DFT results

According to vdW-DF3-opt1, I3K2Rb(010) surface (Immm) (10.7 Å film) has an electron affinity of 1.86 eV.
According to r2SCAN, the (010) surface of BeCuGaSe3 (Cm) (5.7 Å film) has a calculated smallest direct gap of 1.288 eV.
According to MS-PBEl, Ti on the Ge site in Cu2GeO4 (C2/c) (1 in 4) has a calculated widest gap near the Fermi level of 0.947 eV and a calculated gap between filled and empty levels of 0.947 eV.
At the HISS level, a thin (001)-oriented layer of Al2NiSc (about 13 Å thick, with Sn for the outermost Al) shows a calculated band gap of 0.00 eV.
According to SevenNet-l3i5+D3(BJ) (machine-learned potential), a neutral O vacancy (next to 1 Al) in Al2CdO6Sn (P-3m1) (30-atom cell, from the pure elements) has a formation energy of 2.20 eV.
At the r2SCAN+rVV10 level, Ag on the Cu site in CuHfP2 (P4/nmm) (1 in 8) shows a density of states within about 0.4 eV of the Fermi level of 0.255 states/eV per atom.
According to PBEsol, Ag2CaSn(001) surface (Pmmn) (10.6 Å film) has a work function of 3.37 eV.
At the HSE06 level, a neutral C interstitial in B2 YIn (Pm-3m) (32-atom cell, Y-rich) (remark: doubtful: it includes the strain energy of another functional's geometry) shows a formation energy of 0.41 eV.
At the MVS level, a neutral H interstitial in In5As3Sb2 (C2/m) (30-atom cell) shows a density of states within about 0.4 eV of the Fermi level of 0.386 states/eV per atom.
According to PBEsol, Ta on the Mg site in CaIrO3-type magnesium metasilicate (1 in 12) has a calculated widest gap near the Fermi level of 4.037 eV and a calculated gap between filled and empty levels of 0.000 eV. In experiments on undoped MgSiO3 (enstatite, Pbca), the band gap is 8.8 eV (300 K, normal-incidence specular reflectance).
At the PBEsol level, the (110) surface of In3Ga2Sn2 (C2/m) (9.1 Å film) shows a work function of 3.94 eV.
According to HSE06, Sr2MnGaO5 (Ima2) has a density of states within about 0.4 eV of the Fermi level of 0.007 states/eV per atom and a largest spin moment on one atom of 3.503 μB. In experiments on it, the ordered moment is 3.16 μB (for Mn, neutron powder diffraction).
At the RS-DDH level, a neutral Se vacancy (site 3 of 3) in Ga2In4Se3Te3 (P3m1) (36-atom cell) shows a calculated widest gap near the Fermi level of 0.725 eV and a calculated gap between filled and empty levels of 0.725 eV.
At the DD-r2SCANH level, a neutral interstitial Kr atom in Cl6Fr2InLi (Fm-3m) (40-atom cell) shows a calculated widest gap near the Fermi level of 5.586 eV and a calculated gap between filled and empty levels of 5.586 eV.
According to r2SCAN, Sn substituting for Pd in Pd3Te8 (R-3) (1 in 9) has a density of states within about 0.4 eV of the Fermi level of 0.532 states/eV per atom.
At the r2SCAN+rVV10 level, As on the S site (site 2 of 2) in a sheet of I2S2Zr (1 in 12) shows a substitution energy of 1.63 eV.
According to PBEsol, the (11-20) surface of NiCu3Al (R3m) (5.2 Å film) has a work function of 4.32 eV.
According to r2SCAN+rVV10, a neutral Sn vacancy in CrSnO2 (P63/mmc) (32-atom cell) (remark: doubtful) has a density of states within about 0.4 eV of the Fermi level of 0.149 states/eV per atom and a spin polarisation near the Fermi level of 29.40 %.
According to PBEsol, a thin (010)-oriented layer of AlNi5 (about 11 Å thick ({110} on the underlying cubic axes), with Pt for the outermost Ni) has a density of states within about 0.2 eV of the Fermi level of 1.193 states/eV per atom, a spin polarisation near the Fermi level of -37.37 % and a largest spin moment on one atom of 0.414 μB.
At the HSE06 level, GaIrMgTi (F-43m) shows a calculated band gap of 1.65 eV.
At the PBEsol level, a neutral Hf vacancy (site 2 of 2) in ordered Hf2CSi0.5Ge0.5 (P-6m2) (32-atom cell) shows a density of states within about 0.4 eV of the Fermi level of 0.291 states/eV per atom.
At the LDA (VWN) level, the (010) surface of MgSc3In (Cmcm) (10.3 Å film) shows a density of states within about 0.2 eV of the Fermi level of 1.674 states/eV per atom.
At the r2SCAN level, Mo7RuN8 (P3m1) shows a density of states within about 0.4 eV of the Fermi level of 0.355 states/eV per atom.
At the HSE06 level, wurtzite zinc sulfide shows a calculated widest gap near the Fermi level of 3.539 eV and a calculated gap between filled and empty levels of 3.539 eV. Experimentally, it has a band gap of 3.91 eV (2H, 2 K, gap at Gamma).
At the r2SCAN level, an ultrathin sheet of ordered ReS0.5Se0.5Te (P-1) (3 layers) shows a hole mass (harmonic mean over directions) of 1.591 m_e.
At the r2SCAN level, full-Heusler MgPd2Sb(110) surface (11.4 Å film) shows a work function of 4.29 eV.
According to LDA, Zr on the Ta site in Fe4TaZn (F-43m) (1 in 4) has a substitution energy of -0.33 eV.
According to r2SCAN, ordered In0.75Ga0.25As0.5Sb0.25P0.25 (C2) has a mean distance from Sb to its 4 nearest neighbours of 2.750 Å and a mean distance from P to its 4 nearest neighbours of 2.533 Å.
According to BLYP, Zr5Ti3O4 (Cm) (remark: doubtful: it includes the strain energy of another functional's geometry) has a formation energy of -1.83 eV per atom.
According to r2SCAN, the (11-20) surface of NiAgCu3 (R3m) (3.9 Å film) has a mean distance to the nearest neighbour of 2.438 Å, a distance between the film's outermost nuclei of 2.998 Å and a shortest distance between two atoms of 2.236 Å.
At the PBEsol level, AsPdRu (F-43m) shows an elastic constant C44 of 62.34 GPa, a Poisson's ratio (Hill average) of 0.329, a longitudinal speed of sound in a polycrystal of 5.513 km/s, a transverse speed of sound in a polycrystal of 2.783 km/s and an elastic Debye temperature of 372.2 K.
At the HISS level, Al5Cu2Ir2Ni(010) surface (Amm2) (6.3 Å film) (remark: doubtful: it includes the strain energy of another functional's geometry) shows a surface energy of 1.59 J/m².